BaIr2C (P4/mmm) by GGA-PBEsol => logarithmic mean energy of the phonons that couple 13.7 meV, London penetration depth without defects 67 nm, coherence length without defects 455 nm, spread of the superconducting gap over the Fermi surface 91 %, product of λ and the phonons' mean square energy 371 meV²
Mn2ZnH (I-4m2) by r2SCAN, from the Fermi surface => mean plasma frequency 5.08 eV
Ti2TcB2 (P4/mbm) by GGA-PBEsol => resistivity at 300 K of a square wire 8 nm wide 14.6 μΩ cm
Y2IClO6 (P21212), element: I by a learned potential, harmonic, on a structure that the potential relaxed and DFT didn't => lowest optical phonon at Γ (negative if imaginary) by a learned potential 38 cm⁻¹, highest phonon at Γ without the LO shift by a learned potential 801 cm⁻¹, lowest phonon among the waves that double the cell (negative if imaginary) by a learned potential 25 cm⁻¹, most imaginary phonon (negative, or 0 if there is none) by a learned potential 0 cm⁻¹, top of the phonon spectrum by a learned potential 842 cm⁻¹, mean phonon frequency by a learned potential 363 cm⁻¹
Sn3O4 (tritin tetroxide) (C2/m) by r2SCAN+rVV10 => density 6.17 g/cm³, energy above competing phases 83 meV/atom, cohesive energy 4.70 eV/atom
Rb4AuCl3 (P4/mmm) by r2SCAN+rVV10 => energy of formation -1.76 eV per atom
skutterudite cobalt triantimonide by r²SCAN => lattice thermal conductivity in its best direction at 300 K by the Boltzmann equation in r2SCAN 12.66 W/(m K), free path beyond which half of the heat is carried at 300 K by the Boltzmann equation in r2SCAN 196.6 nm, mean lattice thermal conductivity with one isotope of each element at 300 K by the Boltzmann equation in r2SCAN 12.80 W/(m K), share of the heat-carrying phonons' scattering that is by four-phonon collisions at 300 K by the Boltzmann equation in r2SCAN 3 %
AgZn2InTe4 (I-42m) by r2SCAN+rVV10 => hole mass in the heaviest direction 0.54 mₑ, holes' distance to the next band at their edge 0.00 eV, electrons' least distance to the next band, among the states near their edge 1.19 eV, holes' least distance to the next band, among the states near their edge 0.00 eV, distance from the electrons' edge to the other spin's 0.00 eV, distance from the holes' edge to the other spin's 0.00 eV
BaMgSbF (P4/nmm) by r2SCAN+rVV10 => energy of formation -2.22 eV per atom
Y2MgAu2 (P4/mbm), wavelength: 633, thickness: 10 by PBE, from the optical spectrum => plasma energy of the free electrons 3.94 eV
LaRh2Ga2 (P4/nmm) by r2SCAN+rVV10, from the Fermi surface => mean plasma frequency 3.78 eV
hematite (ferric oxide) by r2SCAN+U => density 5.23 g/cm³, energy above competing phases -115 meV/atom [measured: density = 5.26 g/cm³ (hematite, specific gravity)]
FeO(OH) (iron oxyhydroxide) (R3m) by r2SCAN+rVV10 => density 3.99 g/cm³, energy above competing phases 67 meV/atom, cohesive energy 4.66 eV/atom [measured: FeO(OH) (goethite, Pnma): density = 4.3 g/cm³ (specific gravity)]
Li4Cu2SbAs (P-4m2) by r²SCAN => calculated least direct gap 0.49 eV
CsSrBr3 (cesium strontium bromide) (Pnma) by HSE => calculated band gap 5.75 eV
CaPbS2 (I41/amd) by r²SCAN => mean electron mass 0.28 electron masses
BaCa3OCl6 (P63mc) by r2SCAN+rVV10 => bulk modulus 44 GPa
Tl2PbS2 (P-3m1) by optB86b-vdW => calculated band gap 0.00 eV
LiNbO3-type zinc metagermanate (R3c) by r2SCAN, averaged at 300 K => mean hole mass 2.98 mₑ
Li9Cu4Cl7 (Cmmm) by optB86b-vdW => volume 16.4 Å³ per atom
PdTe (P63/mmc) by GGA-PBEsol => volume 20.9 Å³ per atom
cotunnite-type PbBr2 (Pnma) by DD-r2SCANH with spin-orbit coupling => calculated band gap 3.93 eV [measured: optical gap = 3.97 eV (8 K, polarized reflectance)]
YRh6B4 (P-6m2) by r²SCAN => net moment 0.00 μB per atom
SbSeI (antimony selenoiodide) (P3m1) by r2SCAN+D4 => net moment 0.00 μB per atom